NiSi (space group P4/nmm, #129), at the lattice parameters of PdSi
functional: DFT-LDA
remark: without LO-TO splitting
highest optical phonon frequency at Γ: 282 cm-1
observed: NiSi (Pnma): highest zone-centre phonon 398 cm⁻¹ (film, Raman scattering at room temperature)